Calculated properties

Compound  Space group  System  Method  V/N [Å³ per atom]  measured
Zn4SnSiO8  F-43m  -  SevenNet-l3i5 (machine-learned potential)  11  -
B31 NiSi  -  +0.8% equibiaxial strain in (001)  DFT (PBEsol)  12  unstrained NiSi (Pnma): volume = 12.10 Å³/atom (diffraction)
tetragonal PtS  -  -  MACE-MPA-0 (machine-learned potential)  19  volume = 18.36 Å³/atom (diffraction)
PbCd₄Se₅  Imm2, orthorhombic  -0.75% equibiaxial strain in (010)  PET-OMAD-S (machine-learned potential)  30  -